Computed values

chalcopyrite AgFeSe2 by revTPSS => atomic volume 23.5 Å³ per atom
LaNiO2 [P4/mmm] by r2SCAN+D3 => atomic volume 13.0 Å³ per atom
ZnSc2S4 [Fd-3m] by DFT (PBEsol) => atomic volume 20.1 Å³ per atom
CdCuO6Se2 [P21/c, no. 14] by HSEsol => atomic volume 13.9 Å³ per atom [measured: volume = 14.13 Å³/atom (293 K, diffraction)]
1T-HfTe2 by SCAN => atomic volume 31.6 Å³ per atom
Cr5Ge3 [I4/mcm, no. 140] by r2SCAN meta-GGA => atomic volume 14.7 Å³ per atom
wolframite-type MnMoO4 by PBE0 => atomic volume 11.4 Å³ per atom [measured: MnMoO4 (C2/m): volume = 14.23 Å³/atom (diffraction)]
monoclinic ClKO3 [P21/m, no. 11] by BEEF-vdW => atomic volume 19.0 Å³ per atom [measured: volume = 17.05 Å³/atom (diffraction)]
B2 RhSc by r2SCAN meta-GGA => atomic volume 16.6 Å³ per atom [measured: volume = 16.45 Å³/atom (diffraction)]
Na2O13Ti6 [C2/m, no. 12] by HSE06 hybrid DFT => atomic volume 12.1 Å³ per atom [measured: volume = 12.20 Å³/atom (diffraction)]
RbBi2 [Fd-3m] by optB88-vdW => atomic volume 37.1 Å³ per atom
B12Zr [Fm-3m, no. 225] by vdW-DF-cx => atomic volume 7.8 Å³ per atom [measured: volume = 7.81 Å³/atom (140 K, diffraction)]